DFT results

YFeNi₄ (P-6m2); DFT-PBEsol; volume 13.3 Å³ per atom
Pt2Mo-type MoNi₂ (001) surface (Immm), 7.6 Å film; DFT-PBE (remark: doubtful: it includes the strain energy of another functional's geometry); surface energy per unit area 2.51 J m⁻²
CoCu₂ (001) surface (I4/mmm), 5.6 Å film; DFT-PBE; DOS within ~0.2 eV of E_F 0.894 states/eV per atom; spin polarisation near the Fermi level -60.09 %; largest local spin magnetic moment μ_spin 1.656 μB
WNb₂VO₈ (Pmmm); DFT-PBE; crystallographic density D_x 6.611 g/cm3; mean NN distance 2.001 Å; unit-cell parameter a 2.905 Å; length of lattice vector b 6.862 Å; c-axis length 6.912 Å; mean nearest-neighbour (NN) distance of vanadium for a coordination number of 6 2.028 Å
zinc-blende GaP (F-43m), (110) surface, 15.4 Å film; WC; ionization potential 5.33 eV; vs experimental value: ionisation energy 6.01 eV ((110) face)
awaruite (Ni₃Fe), (111) surface plane, 4.0 Å film; DFT-PBEsol; net magnetization 1.17 Bohr magnetons per atom
ordered Cd₀.₅Hg₀.₅Te (P-4m2); PET-OMAD-S (machine-learned potential); volume 34.4 Å³ per atom
AgInCr₄Se₈ (F-43m), neutral Ag on the Se site (next to 3 Cr and 1 In), 28-atom cell, from the pure elements; DFT-PBEsol; energy of formation 2.61 eV